Simulation summary

tetragonal Al3Ir4Li in #139 by r²SCAN -> net moment 0.00 μB per atom
K2Na5 in C2/c, (201) surface by r²SCAN -> adsorption energy of H by r2SCAN -0.16 eV
tetragonal SiZr3 in #86, (111) face by r2SCAN+rVV10 -> surface energy 2.16 J/m²
Zr6Ni2N in C2/m by r²SCAN -> energy of formation -0.67 eV per atom
tetragonal Al4Co5Si in #123, (001) face by r²SCAN -> surface energy 2.56 J/m²
ScPd4Au4 in I4/mmm, (301) surface by r²SCAN -> surface energy 1.28 J/m²
monoclinic B3Li3Nd2O9 in #14 by r²SCAN -> volume 10.3 Å³ per atom [experimental value: volume 10.29 Å³/atom (diffraction)]
Co3AgN in Pm-3m, (111) surface by r²SCAN -> surface energy 1.74 J/m²
tetragonal Al5RhSc in #123, silicon interstitial defect by r²SCAN -> change of the cell's net moment with one Si atom added 0.00 μB
rhombohedral Bi2MgO6Sn in #146, neutral oxygen vacancy, μ_O at the O-rich limit by r²SCAN -> defect formation energy 3.86 eV
monoclinic N2Sc3 in #12 by r²SCAN -> density 3.87 g/cm³, cohesive energy 6.06 eV/atom, states at Fermi level 0.344 per eV per atom
tetragonal AuGa3Pr in #107 by r2SCAN+rVV10 -> elongation of the equilibrium shape 1.2, flatness of the equilibrium shape 1, mean surface energy of the equilibrium shape 1.22 J/m², formation energy of a 5 nm particle -0.501 eV per atom, sphericity of the equilibrium shape 0.93, share of the equilibrium shape on {001} 0.8 %
monoclinic Hf2N3Zr2 in #12, (201) face by r2SCAN+rVV10 -> surface energy 2.20 J/m²
tetragonal ordered Mg0.5Cd0.5Se in #115, silver dopant on a cadmium site by the study of a defect (r2SCAN+rVV10, against HSE06's band edges, with one trapped carrier's self-interaction removed) -> defect's formation energy in mid-gap, under the growth that favours it 0.64 eV
RbSbSe2 in P-1 by r²SCAN -> volume 34.0 Å³ per atom
trigonal LaLi3Sb2 in #164 by r²SCAN -> volume 23.3 Å³ per atom
tetragonal Al2S8Zn5 in #119, silver dopant on a zinc site by the study of a defect in DD-RSH-CAM (with r2SCAN's lattice and size correction) -> defect's donor level by DD-RSH-CAM, below the conduction-band bottom 3.17 eV, defect's acceptor level by DD-RSH-CAM, above the valence-band top 1.22 eV, defect's deepest level by DD-RSH-CAM, from the nearer band edge 1.22 eV
orthorhombic LiI·H2O in #51 by the RPA on parting layers (on PBEsol's orbitals, with r2SCAN+rVV10's spacing and relaxation) -> exfoliation energy by the RPA 25.5 meV/Å²
Pt8Cd in I4/mmm, (211) surface by r²SCAN -> work function 5.01 eV
orthorhombic Li2O5Si2 in #37 by r²SCAN -> density 2.46 g/cm³, energy above competing phases -2 meV/atom, cohesive energy 5.80 eV/atom [experimental value: density 2.454 g/cm³ (orthorhombic)]
tetragonal ordered AlAs0.5P0.5 in #115, bromine interstitial defect by the study of a defect (r2SCAN, against HSE06's band edges, with one trapped carrier's self-interaction removed) -> defect's formation energy in mid-gap, under the growth that favours it 3.81 eV, interstitial's formation energy in mid-gap, from its element 2.55 eV
Heusler-type Mn3Si by r²SCAN -> elongation of the equilibrium shape 1, flatness of the equilibrium shape 1
orthorhombic AgNd2Se in #63 by HSE (remark: 4f levels left out) -> calculated band gap 0.00 eV
tetragonal Al3Fe4Si in #123, (104) face by RPBE -> adsorption energy of O by RPBE -0.637 eV
orthorhombic BeO3Zn2 in #36 by r²SCAN -> calculated band gap 2.68 eV
hexagonal NiYZn in #189, (11-21) face, NSP calculation by r²SCAN -> surface energy 1.26 J/m²
tetragonal ordered Mg0.25Hg0.25Cd0.5Se in #121, (102) face by r2SCAN+rVV10 -> surface energy 0.47 J/m²
CdSbP in C2, (11-2) surface by HSE06, as a correction to r2SCAN+rVV10 -> ionisation energy by HSE06 5.09 eV, electron affinity by HSE06 4.41 eV
β-N4Si3 by DD-RSH-CAM -> calculated excess of the least direct gap over the band gap by DD-RSH-CAM 0.24 eV
hexagonal Ca2IrO4 in #189 by r²SCAN -> elongation of the equilibrium shape 1.35, flatness of the equilibrium shape 1, share of the equilibrium shape on its main form of face 55 %, mean surface energy of the equilibrium shape 1.18 J/m², formation energy of a 5 nm particle -2.131 eV per atom, sphericity of the equilibrium shape 0.93
Ca6ZrSe8 in Fm-3m by r2SCAN+rVV10 -> shear modulus 32 GPa, Young's modulus 79 GPa
hexagonal BSTa2 in #194 by GGA-PBEsol -> net moment 0.00 μB per atom